DFT results

formula; symmetry; system; method; theoretical band gap [eV]; measured
orthorhombic SnSSe; Pccm; -; HSE06+D3(BJ); 2.6; SnSSe (alloy, P-3m1): band gap = 1.59 eV (nanostructure, diffuse reflectance)
orthorhombic Ta3NbN4; Imm2; -0.5% isotropic strain within the (010) plane; rSCAN; 0.0; -
rhombohedral Cd3Y2O6; R3m; -; GW (G0W0@HSE06); 2.6; -
triclinic C3H3N3S3; P-1; -; HSE06+D3(BJ); 3.0; -
tetragonal PbZnSe2; I-42d; -; r2SCAN0; 2.5; -
cubic RuNi3; Pm-3m; -; rSCAN; 0.0; -
tetragonal BaPbMnO4; I4mm; -; PBEsol+DMFT; 0.8; -
orthorhombic C2N2S3; Pnma; -; GW (G0W0@r2SCAN); 4.8; -
AgAlSe2; I4/mcm; -; DFT (PBEsol); 0.0; AgAlSe2 (chalcopyrite, I-42d): band gap = 2.55 eV
orthorhombic Nb3Ru5Co4; Pmmm; -; r2SCAN+rVV10; 0.0; -
Hf3MoC4; I4/mmm; -; r2SCAN meta-GGA; 0.0; -
orthorhombic Y3AgPd2Si2Ge; Amm2; +2% uniaxial deformation along [100]; r2SCAN meta-GGA; 0.0; -
rhombohedral MgMnRh2; R-3m; -; HSE06 hybrid DFT; 0.0; -
hexagonal La2YScO6; P-6m2; -; B3PW91; 3.4; -
monoclinic Y3Sc3AsTe5; Cm; -; HSE06 hybrid DFT; 0.0; -
triclinic C16H4Cl4N4; P-1; pressure: 2 GPa; rVV10; 1.5; -